{"formula": "Cs₂BaV₄O₁₂", "sg": "P4/mmm", "xc": "TPSS", "ΔE_f [eV atom⁻¹]": -2.47}
{"formula": "wurtzite gallium(III) arsenide", "xc": "PBE+D3(BJ)", "cell volume per atom [Å^3/atom]": 23.2, "experiment": "GaAs (F-43m): volume 22.59 Å³/atom (diffraction)"}